Calculated properties

With PBEsol+SOC, we obtain for CoFeSi(010) surface in Pnma (3.7 Å film) a magnetic moment per atom of 1.13 μB/atom. Calculations on Fe5Sb4 in I4/m with PET-OMat-S (machine-learned potential) yield a bulk modulus B0 of 67 GPa. With SOGGA, we obtain for AlGa4InP4Sb2 in Cm an average volume per atom of 23.4 Å³/atom. With GGA-PBEsol, we obtain for the (100) surface of SrMgAu5 in I-4m2 (14.3 Å film) a WF of 4.46 eV. With HSE06+D3(BJ), we obtain for SnHfS2Te2 in P3m1 a density of states within about 0.4 eV of the Fermi energy of 0.247 states/eV per atom. With r²SCAN, we obtain for Bi2CoHf4 in C2/c an a of 12.16 Å, a cell length b of 11.02 Å and a cell length c of 5.154 Å. Calculations on the (100) surface of Ag2AlF5 in Immm (9.2 Å film) with GGA-PBEsol yield a CBM depth below vacuum of 4.77 eV. With GGA-PBEsol, we obtain for chlorine at the selenium position (Cl_Se) (next to 3 Cu and 1 Si) in Cu2SiSe3 in Imm2 (1 in 15) a density of states within about 0.4 eV of the Fermi energy of 0.124 states/eV per atom. Calculations on Sc4Bi4TeSe3 in I4mm with r2SCAN+SOC (remark: doubtful: it includes the strain energy of another functional's geometry) yield a ΔHf of -0.93 eV/atom. With r²SCAN, we obtain for NiCo4Fe5(101) surface in P4/m (10.3 Å film) an average nearest-neighbor distance of 2.384 Å, a distance between the top and bottom atomic planes of the slab of 9.609 Å and a closest atom–atom distance of 2.280 Å. Calculations on a neutral vacancy on the hafnium sublattice (V_Hf) (site 2 of 3) in Hf6C5 in R-3m (33-atom cell) with r²SCAN yield a density of states within about 0.4 eV of the Fermi energy of 0.313 states/eV per atom. With optB88-vdW, we obtain for a neutral tantalum-on-selenium antisite (Ta_Se) (next to 1 Sn and 2 Ta) in SnTa2HfSe8 in P2/m (36-atom cell, from the pure elements) (remark: doubtful: it includes the strain energy of another functional's geometry) an energy of formation of 2.40 eV. With HSE06, we obtain for Ru6TaTi5(001) surface in Immm (6.5 Å film) a theoretical band gap Eg of 0.00 eV. Calculations on PrKO2 in R-3m with r²SCAN yield an average volume per atom of 17.6 Å³/atom. In experiments on it, the volume is 17.83 Å³/atom (diffraction). Calculations on a (010) slab of Gd2Si2O7 (gadolinium pyrosilicate) in P21/c (11.0 Å film) with GGA-PBEsol yield a surface energy of 1.01 J m⁻². Calculations on a neutral boron-on-nitrogen antisite (B_N) (next to 1 B) in Al6GaBN8 in F-43m (32-atom cell, from the pure elements) with r²SCAN yield an energy of formation of 5.76 eV. With GGA-PBEsol, we obtain for a neutral vacancy on the strontium sublattice (V_Sr) (site 5 of 5) in MgCaSr14 in P4/mmm (32-atom cell) a density of states within about 0.4 eV of the Fermi energy of 1.323 states/eV per atom. With HSE06+D3(BJ), we obtain for VZrSe4 in P2/m a theoretical band gap Eg of 0.00 eV. Calculations on ZnTiZr4 in P4/mmm with GGA-PBEsol yield a theoretical band gap Eg of 0.00 eV. With LDA, we obtain for Al3Ga4Ba in P4/mmm an elastic stiffness c33 of 135.0 GPa, an elastic stiffness c44 of 46.88 GPa and a Poisson's ratio (Voigt–Reuss–Hill average) of 0.251. With PET-OMat-S (machine-learned potential), we obtain for a neutral aluminum-on-gallium antisite (Al_Ga) in ordered TiMnRhGa0.5Al0.5 in P-4m2 (32-atom cell, from the pure elements) an energy of formation of -0.42 eV. With SevenNet-0+D3(BJ) (machine-learned potential), we obtain for In6PSb5 in C2 a ΔHf of -0.04 eV/atom. With HSE06, we obtain for neutral interstitial hydrogen (H_i) in ordered La4Si0.5Ge2.5 in I-4 (28-atom cell) (remark: doubtful: the average over energy may be far from the value at the Fermi level itself, and can even change the other way) a density of states within about 0.4 eV of the Fermi energy of 0.384 states/eV per atom. Calculations on molybdenum at the ruthenium position (Mo_Ru) in Al3Ru2 in I4/mmm (1 in 10) with rVV10 yield a density of states within about 0.4 eV of the Fermi energy of 0.336 states/eV per atom. With optB86b-vdW, we obtain for tantalum at the scandium position (Ta_Sc) in Ir2HfSc in P4/mmm (1 in 8) (remark: doubtful) a density of states within about 0.4 eV of the Fermi energy of 0.693 states/eV per atom. Calculations on the (100) surface of FeCo3 in I4/mmm (5.2 Å film) with r²SCAN yield a WF of 4.41 eV. Calculations on phosphorus at the nitrogen position (P_N) in Zr4YN4 in I4/m (1 in 16) with SOGGA11 yield a density of states within about 0.4 eV of the Fermi energy of 0.357 states/eV per atom. Calculations on FeCaBa2Se6 in C2/m with r²SCAN yield a highest spin moment of any atom of 3.290 Bohr magnetons. With r²SCAN, we obtain for the (110) surface of WIr2Ga in P4/mmm (4.0 Å film) a surface energy of 2.65 J m⁻². With GGA-PBEsol, we obtain for antimony at the tellurium position (Sb_Te) (4-fold site) in MgBaTe2O7 in Ama2 (1 in 12) (remark: doubtful: the cell isn't fully relaxed) a M_tot per cell of 1 Bohr magnetons and a highest spin moment of any atom of 0.142 Bohr magnetons. Calculations on VCu2 in I4/mmm with r²SCAN yield an a of 2.518 Å, a cell length c of 11.37 Å, a calculated density of 8.201 g/cm³, an average nearest-neighbor distance of 2.518 Å and a closest atom–atom distance of 2.518 Å. With r²SCAN, we obtain for yttrium at the calcium position (Y_Ca) in Al4InPt3Ca2 in P-4m2 (12.5% Y) an a of 4.237 Å, a cell length c of 10.86 Å, a ⟨d⟩ from the doped site to its 16 NNs of 3.331 Å and a volume change per atom of -0.252 %.